First-principles data

When 6H-SiC [P63mc] (started as P63mc (form 2)) is calculated with TPSS (remark: doubtful: it includes the strain energy of another functional's geometry), the E − E(P3m1) is -588.9 meV atom⁻¹.
When ordered Si0.5Ge0.5 [R3, rhombohedral] is calculated with PBE, the cell volume per atom is 20 Å^3/atom.
We ran PBEsol on Ti3InN [Pm-3m, cubic] (under uniaxial strain of +1.5% in the [110] direction) (remark: without LO-TO splitting) and found that its maximum zone-center phonon frequency (no LO-TO splitting) is 617 cm⁻¹.
We ran PBEsol on Ta2NbTiSi4 [Pmm2, orthorhombic] and found that its E_form is -0.4 eV/atom.
When ordered Mg0.25Zn0.75S [Pm, monoclinic] is calculated with HSE06@PBE, the calculated minimum direct energy gap is 3.590 eV. In the lab, Mg0.25Zn0.75S (alloy, P63mc) shows a band gap of 3.95 eV (film, 300 K, optical transmission).
When SnPtSe4 [P2/c, monoclinic] (uniaxial [010] strain of -2.4%, laterally clamped) is calculated with rev-vdW-DF2, the mean NN distance is 2.556 angstrom, the minimum first-shell distance around Sn is 2.696 angstrom and the distance from tin to the furthest atom in its first coordination sphere is 2.754 angstrom.
We ran PBEsol on Zr5C3Si2 [C2/m, monoclinic] (at 3 GPa) and found that its calculated electronic band gap is 0.0 eV.
When ScGaAlInO6 [R3, rhombohedral] (under uniaxial strain of -0.75% in the [0001] direction) is calculated with LDA, the E_strain is 0.445 meV atom⁻¹ and the uniaxial stress (+ tensile, − compressive) is -1.767 GPa.
When wurtzite ZnO (under uniaxial strain of -0.8% in the [1-100] direction) is calculated with Tersoff (force field), the cell volume per atom is 12 Å^3/atom. In the lab, unstrained ZnO (P63mc) shows a volume of 11.80 Å³/atom (diffraction).
We ran LDA on Ge5S4Se [I4/mmm] and found that its cell volume per atom is 19 Å^3/atom.
We ran MACE-MPA-0 (machine-learned potential) on CsNdTe2 [R-3m, rhombohedral] and found that its cell volume per atom is 43 Å^3/atom. Measurements on it find a volume of 40.78 Å³/atom (diffraction).
We ran PET-OMAD-S (machine-learned potential) on Pb3CdSSe3 [R3m] (+2% biaxial strain in the (0001) plane, other dimensions held) and found that its E_strain is 7.431 meV atom⁻¹ and its half-trace of the in-plane stress tensor (compression negative) is 2.158 GPa.